First-principles data

DFT-HSE06 predicts that Ru6Cd5P (Immm) has a density of states within about 0.4 eV of the Fermi level of 0.506 states/eV per atom, a spin polarisation near the Fermi level of -29.15 % and a largest spin moment on one atom of 1.575 μB. DFT (LDA) gives TiMoCN (R3m) (under 3 GPa) a volume of 9.6 Å³/atom. rev-vdW-DF2 predicts that Ge₃Se₂S (Amm2) ((001)-plane biaxial strain: +0.8%) has a density of states within about 0.2 eV of the Fermi level of 0.070 states/eV per atom, an energy relative to the unstrained cell of 0.497 meV/atom and a mean in-plane stress, positive in tension of 0.539 GPa. DFT-PBEsol gives Ba₃In₂O₆ (I4/mmm) (uniaxially strained by -1.5% along [100]) an electron effective mass of 0.31 m_e. AM05 gives Ni7Ge (Pmm2) (remark: doubtful: it includes the strain energy of another functional's geometry) a formation energy of -0.14 eV/atom. MS0 predicts that PbSn2ZnSe4 (Pmm2) (on the lattice of PbSn2ZnS4) has a density of states within about 0.2 eV of the Fermi level of 0.076 states/eV per atom. mBEEF gives Sn₃S₂Te₄ (P3m1) a density of states within about 0.2 eV of the Fermi level of 0.298 states/eV per atom. MACE-MPA-0 (machine-learned potential) predicts that NaAg₃HfS₄ (P4̄3m) has a longitudinal speed of sound in a polycrystal of 3.354 km/s, a transverse speed of sound in a polycrystal of 1.797 km/s and an elastic Debye temperature of 201.6 K. HISS predicts that CoGe2 (C2/m) (+3% biaxial strain in the (001) plane) has a density of states within about 0.2 eV of the Fermi level of 0.348 states/eV per atom. In the lab, SrC2 (I4/mmm) shows a highest zone-centre phonon of 1852 cm⁻¹ (Raman). PET-OMAD-S (machine-learned potential) predicts that SrC₂ (P1̄) (remark: without LO-TO splitting) has a highest zone-center phonon of 1865 cm-1. DFT-HSE06 gives BaAgAl₃ (I4mm) a formation energy of -0.27 eV/atom. HISS predicts that PtV₂Ge₄ (R3̄m) has a calculated band gap of 0.00 eV. DFT-PBEsol gives Pt4AgPdPb2 (I4/mmm) a formation energy of -0.08 eV/atom. r2SCAN0 gives CF₄ phase II (under 8 GPa) a calculated band gap of 14.35 eV. rSCAN gives ScLaRu₂O₆ (C2/m) a density of states within about 0.2 eV of the Fermi level of 0.496 states/eV per atom. DFT-r2SCAN predicts that MnCu₄Sn (R3m) has a volume of 13.8 Å³/atom. DFT-r2SCAN gives Rh₃Co₄Ag (Cm) (remark: doubtful) a formation energy of 0.12 eV/atom. DFT-HSE06 gives Sr2GaNbO6 (I4/m) a volume of 12.2 Å³/atom. DFT-PBEsol gives TiSi₃VC₅ (P3m1) (using the TiSi₃TaC₅ cell parameters) a density of states within about 0.2 eV of the Fermi level of 0.338 states/eV per atom, a spin polarisation near the Fermi level of -5.89 % and a largest spin moment on one atom of 0.165 μB. MS0 predicts that Li₆PO₅I (F4̄3m) ((001)-plane biaxial strain: +2%) has a volume of 11.5 Å³/atom. r2SCAN+rVV10 gives CaCrBr₆ (R3̄) a formation energy of -1.50 eV/atom. DFT-HSE06 predicts that CaRuC (P4/nmm) (at 6 GPa) has a volume of 17.3 Å³/atom. DFT-HSE06 gives HfTiNi₂Si₂ (R3m) ((0001)-plane biaxial strain: -1%) a calculated smallest direct gap of 1.534 eV, a hole mass (harmonic mean over directions) of 0.683 m_e, an energy relative to the unstrained cell of 3.761 meV/atom and a mean in-plane stress, positive in tension of -3.618 GPa. r2SCAN+rVV10 gives Ti₂Ni₇ (Fmmm) a volume of 11.5 Å³/atom.